Compound & Symmetry & System & Theory & Remark & Result & experiment \\
\hline
cubic zirconium tungstate & P2₁3, cubic & - & rVV10 & - & computed E_g 3.58 eV & band gap = 4.0 eV (powder) \\
β-strontium carbodiimide & - & - & DFT (PBE) & - & E_form -0.84 eV per atom & SrCN2 (phase not stated): formation enthalpy = -72.5 kcal/mol, or -0.786 eV/atom (298 K) \\
aluminium antimonide & - & - & SCAN & - & longitudinal velocity of sound 4.86 km s⁻¹; transverse elastic wave velocity 2.78 km s⁻¹; θ_Debye 297 K & longitudinal speed of sound = 4.91 km/s, transverse speed of sound = 2.84 km/s, Debye temperature = 292 K (referred to 0 K) \\
H₄Mg₁₀O₁₈Si₃ & Pnn2, orthorhombic & - & RPBE & - & isotropic shear modulus 79.9 GPa; aggregate Young's modulus 198 GPa; polycrystalline Poisson's ratio ν 0.237; C11 231 GPa; C12 52.8 GPa; C13 82.0 GPa & H4Mg10O18Si3 (superhydrous B, Pnnm): shear modulus = 96.99 GPa (Hill average of single-crystal elastic constants), Poisson's ratio = 0.24 (Hill average of single-crystal elastic constants) \\
scheelite-type strontium molybdate(VI) & - & - & r2SCAN+D3 & - & high-frequency dielectric constant ε_∞ 3.49 & - \\
eitelite C₂MgNa₂O₆ & - & - & r2SCAN0 & - & isotropic shear modulus 43.6 GPa; aggregate Young's modulus 110 GPa; polycrystalline Poisson's ratio ν 0.268; C11 194 GPa; C12 50.7 GPa; C13 35.0 GPa & - \\
cobalt triantimonide skutterudite & - & - & PBE0 & - & volume 22.8 Å^3/atom & volume = 23.69 Å³/atom (diffraction) \\
monoclinic lithium zirconium oxide & - & - & r2SCAN0 & - & computed E_g 6.74 eV & smallest direct gap = 5.5 eV (powder, UV-vis diffuse reflectance) \\
γ′-Ni3Al & Pm-3m & - & BLYP & - & longitudinal velocity of sound 5.97 km s⁻¹; transverse elastic wave velocity 3.16 km s⁻¹; θ_Debye 456 K & Debye temperature = 462 K (from elastic constants, from measured elastic constants) \\
tungsten(IV) chloride & C2/m, monoclinic & - & r2SCANh & - & net spin moment 0.00 μB/atom & - \\
β-Na2S2 & P63/mmc & - & OFR2 & - & E_form -0.90 eV per atom & formation enthalpy = -398 kJ/mol (powder, 298.15 K, experimental value quoted from the National Bureau of Standards tables) \\
CsCl-type thallium monobromide & - & structure relaxed with r2SCAN+rVV10 & QSGW & - & computed direct gap E_g^dir 3.81 eV & smallest direct gap = 3.05 eV (optical) \\
chalcopyrite silver gallium ditelluride & - & structure relaxed with r2SCAN+rVV10 & r2SCAN+rVV10 with independent particles and HSE06's gap & at long wavelengths & index of refraction (n) 3.04; double refraction 0.00355 & refractive index = 3 (infrared refractive index), size of the birefringence = 0.038 (at 1300 nm) \\
praseodymium monoarsenide & Fm3̄m, cubic & - & rVV10 & - & volume 28.8 Å^3/atom & volume = 26.96 Å³/atom (diffraction) \\
FeB-type LaSi & Pnma & - & rev-vdW-DF2 & - & a-axis lattice constant 8.434 Å; lattice parameter b 3.990 Å; c-axis length 6.014 Å & a = 8.38, b = 3.99, c = 6.02 Å (diffraction, on the paper's own axes) \\
BaO₉Te₄ & C2/c, monoclinic & - & r2SCAN+rVV10 & - & static relative permittivity 18.5 & BaO9Te4 (monoclinic): static permittivity = 17.5 (ceramic, microwave) \\